Calculated properties

* Ti4Co7Ge6 in Im-3m: PW91 (remark: doubtful: it includes the strain energy of another functional's geometry) formation energy -0.50 eV/atom
* Sr2ZrSnO6 in #87, at 6 GPa: DFT (PBE) electron band mass 0.52 m₀
* Th3Ge2 in #127, -0.75% biaxial strain in the (001) plane: r2SCAN meta-GGA cell volume per atom 26.4 Å³ per atom [experiment: unstrained Th3Ge2 (P4/mbm): volume = 26.51 Å³/atom (diffraction)]
* 2H-tungsten diselenide: vdW-DF-cx (remark: without LO-TO splitting) highest Γ-point phonon frequency 304 1/cm [experiment: highest zone-centre phonon = 310 cm⁻¹ (resonant Raman scattering)]